Task: estimate the DFT-r2SCAN result for Rb2Ca2AsSb (space group P4mm).
Answer: volume 38.2 Å³/atom

In experiments on unstrained HfSiO4 (I41/amd), the thermal conductivity is 13.3 W/(m K) (polycrystal, 97.6% dense, 303 K, laser flash and hot disk) and the thermal conductivity is 11 W/(m K) (polycrystal, 295 K).
Q: What does DFT-r2SCAN give for HfSiO4 (space group I41/amd) (+3% shear strain between [110] and [001])?
A: The lowest optical phonon at the zone centre (negative if imaginary) is 145.4 cm⁻¹, the mean lattice thermal conductivity at 300 K is 18.74 W/(m K), the lattice thermal conductivity across the c axis at 300 K is 18.15 W/(m K), the lattice thermal conductivity along the c axis at 300 K is 19.93 W/(m K) and the mean lattice thermal conductivity at 300 K with a single isotope of each element is 18.86 W/(m K).